Simulation summary

[r2SCAN] MgScAl3SiN6 [P2_1, No. 4]: volume per atom = 11.0 Å³/atom
[at 1550 nm, r2SCAN carried to HSE06's gap by Miller's rule] SrPb2Cl6 [P31m, No. 157], wavelength: 1550: maximum phase-matched effective nonlinear coefficient at 1550 nm = 2.39 pm/V, squared phase-matched non-linear coefficient over refractive index cubed at 1550 nm = 0.66 pm²/V², orientationally averaged second-order non-linear coefficient d for a 1550 nm pump = 2.57 pm/V, maximum SHG coefficient d for all-parallel polarizations at 1550 nm = 4.68 pm/V
[r2SCAN] HoBeSi [P6_3/mmc, No. 194]: ρ(300 K) = 16.5 uOhm cm
[r2SCAN] KGaSbH [P3m1, No. 156]: magnetic moment = 0.00 Bohr magnetons per atom
[r2SCAN] MgInAlS4 [I-4, No. 82]: κph anisotropy (most conductive over least conductive direction) at room temperature in r2SCAN = 1.3, minimum over directions of the r2SCAN lattice thermal conductivity (LTC) at room temperature = 7.24 W/m·K, maximum directional lattice thermal conductivity at room temperature from the Boltzmann transport equation with r2SCAN = 9.40 W/m·K, phonon mean-free-path at a normalised accumulated thermal conductivity of 0.5 at room temperature (Peierls–Boltzmann equation, r²SCAN) = 120.1 nm, isotope-pure κph at room temperature, averaged over directions (BTE, r2SCAN) = 8.00 W/m·K
[G0W0 with the Bethe-Salpeter equation (from r2SCAN)] NaPdPCl6 [P-1, No. 2]: theoretical optical band gap (G0W0-BSE) = 2.18 eV, G0W0-BSE energy of the first direct exciton = 2.20 eV, Eb (lowest singlet exciton, G0W0 QP levels) = 2.00 eV
[an optimally tuned hybrid with spin-orbit coupling] LuGaGeO5 [Pbam]: theoretical E_gap = 6.18 eV
[PBEsol] AgSnSb [P2_13, No. 198]: formation enthalpy = 0.09 eV per atom
[PBEsol] BaMg3Al2 [P6/mmm], wavelength: 250, thickness: 10: minimum plasma energy over polarizations = 4.10 eV, plasma frequency anisotropy ωp,mid/ωp,max along the principal axes = 0.78, reflectivity at 250 nm = 70 %, localised surface plasmon Q factor (−ε1/ε2) for 250 nm light = 2.01, lightness L* = 85, a* (+ red, − green) = 0.00
[r2SCAN] Y3InN [Pm-3m, No. 221]: ρ(300 K) = 25.1 uOhm cm
[HSE06] K3Si3B2O10Br [C2, No. 5]: theoretical E_gap = 6.39 eV
[HSE06] ordered Sn0.5Ge0.5O2 [Cmmm, No. 65]: theoretical E_gap = 3.06 eV
[PBEsol, fully quasi-harmonic] niobium tin carbide MAX phase: direction-averaged CLTE (PBEsol, full QHA, T = 300 K) = 7.2 ppm/°C [lab value: linear thermal expansion coefficient 9.3 10⁻⁶/K (average over a and c axes, high-temperature diffraction)]
[r2SCAN+rVV10] LuY2ScCl6 [Cm]: magnetic moment = 0.00 Bohr magnetons per atom
[r2SCAN+rVV10] Pt4SiBi2 [P4/nmm, No. 129]: magnetic moment = 0.00 Bohr magnetons per atom
[r2SCAN] BaSi2O5 [Pnma]: static k value = 7.7 [lab value: static permittivity 6.7 (polycrystal, 92% dense, Hakki-Coleman resonator)]